Computed values

ordered Hf0.5Zr0.5O2 (space group I-4m2), (100) surface plane, 8.0 Å thin film by PBE → E_surf 0.90 J m-2
SnGeH, free-standing 2D crystal by PBE → density of states within about 0.2 eV of the Fermi energy 0.049 states/eV per atom
Ba3SrZr4O12 (space group Im-3m) by rigid-ion Morse (force field) → volume 14.7 Å³/atom
BaZnO2 (space group P3121) by MACE-MPA-0 (machine-learned potential) → volume 17.6 Å³/atom; vs expt.: volume 16.84 Å³/atom (diffraction)
MoSn2 (space group P6_222) by PBE (remark: doubtful: it includes the strain energy of another functional's geometry) → ΔE_f 0.21 eV per atom
Y2Sc2InN5 (space group I4/mmm) by PET-MAD-S 1.6 (machine-learned potential) → lowest zone-center optical phonon frequency (negative if imaginary) 105.1 1/cm
Si3CGe2 (space group Cm), B dopant on a C site (site 2 of 2), 25% B substitution by LDA → density of states within about 0.4 eV of the Fermi energy 0.115 states/eV per atom
CdZnPF (space group P-6m2) by r²SCAN → density of states within about 0.2 eV of the Fermi energy 0.046 states/eV per atom
MgSnN2 (space group R3m), (11-20) surface plane, 5.1 Å thin film by PBEsol → ionization energy 4.96 eV
RhCu2Al2 (space group R3m) by PBEsol → density of states within about 0.4 eV of the Fermi energy 0.470 states/eV per atom
CuCrS2 (space group R3m), neutral S on the Cu site, simulation box of 28 atoms by PBEsol → average displacement of first-nearest-neighbor atoms away from the defect site 0.151 Å, maximum displacement of a host atom from its unrelaxed position 1.014 Å
AgCuF4 (space group P2_1/c), (001) surface plane, 11.4 Å thin film by PET-MAD-S 1.6 (machine-learned potential) → E_surf 0.22 J m-2
Ti3CN2 (space group C2/m) by vdW-DF-C09 → density of states within about 0.4 eV of the Fermi energy 0.338 states/eV per atom
Y2ScTl9 (space group P-3m1) by WC → density of states within about 0.4 eV of the Fermi energy 0.513 states/eV per atom
ScInN2 (space group P-4m2) by LDA → volume 14.6 Å³/atom
Hf, thin film exposing the (10-10) face, ~11 Å thick, outermost Hf replaced by Ta by PBEsol → average nearest-neighbour interatomic distance 2.903 Å, vertical height h between the lowest and highest atoms 8.041 Å, d_NN between a substituted site and the rest of the film 2.809 Å
InGaAl2N4 (space group P-42m), neutral Ga-site vacancy, simulation box of 32 atoms by r²SCAN → average displacement of first-nearest-neighbor atoms away from the defect site 0.266 Å, maximum displacement of a host atom from its unrelaxed position 0.279 Å
tetragonal KHF2, (100) surface plane, 13.7 Å thin film by LDA → calculated energy gap 7.07 eV
Cd2ZnS2Se (space group Imm2) by PBEsol → volume 23.7 Å³/atom
β-Ga2O3 (space group C2/m) by LDA → volume 10.4 Å³/atom; vs expt.: volume 10.44 Å³/atom (273 K, diffraction)
NbVC (space group P3m1) by PBE (remark: without LO-TO splitting) → highest phonon wavenumber at q = 0 (without LO–TO splitting) 635 1/cm
Ag5HgSn2 (space group Pm) by PBEsol → density of states within about 0.4 eV of the Fermi energy 0.255 states/eV per atom
ordered Sn0.75Si0.25O2 (space group Cmmm) by PBEsol → unit-cell parameter a 6.530 Å, b lattice parameter 6.542 Å, unit-cell edge length c 6.175 Å, density ρ 6.449 g/cm^3, average nearest-neighbour interatomic distance 1.909 Å, mean Si–neighbor distance (6 nearest neighbors) 1.827 Å
CoCu (space group P-6m2) by RPBE → density of states within about 0.2 eV of the Fermi energy 0.950 states/eV per atom, average band velocity magnitude at E_F 3.253 10⁵ m/s, spin polarization near the Fermi level -65.11 %, maximum atom-resolved spin moment 1.568 μB